Calculated properties

r2SCAN gives trigonal Ti2NS2 [P-3m1] a volume of 15.3 Å³/atom.
r2SCAN gives trigonal ordered Ba0.5Sr0.5PtO3 [P31m] a volume of 14.8 Å³/atom.
r2SCAN predicts that Pb2O3 [R-3] has a volume of 17.8 Å³/atom. Experimentally, Pb2O3 (P21/c) has a volume of 15.28 Å³/atom (diffraction).
r2SCANh gives marcasite LiO2 a volume of 9.0 Å³/atom. Experimentally, it has a volume of 9.61 Å³/atom (diffraction).
r2SCAN gives As2O3 [Pccn] a volume of 16.2 Å³/atom. When As2O3 (P21/c) is measured, the volume is 16.56 Å³/atom (diffraction).
r2SCANh predicts that rhombohedral BiScB2O6 [R-3] has a volume of 11.3 Å³/atom.
r2SCAN predicts that rhombohedral Al6InCu7O14 [R-3] has a volume of 10.4 Å³/atom.
r2SCAN predicts that orthorhombic CuMn3V4 [Pmma] has a volume of 12.9 Å³/atom.
r2SCAN+rVV10 gives rhombohedral GeO2 [R-3m] (non-spin-polarized) a volume of 10.7 Å³/atom. When GeO2 (P42/mnm) is measured, the volume is 9.23 Å³/atom (diffraction).
r2SCAN predicts that triclinic Rh6AlAg24GdF48 [P-1] has a volume of 13.9 Å³/atom.
r2SCAN predicts that Cr5N6 [P63/mcm] has a volume of 8.7 Å³/atom.
r2SCAN gives monoclinic Ru4SrO12 [P2/m] a volume of 14.5 Å³/atom.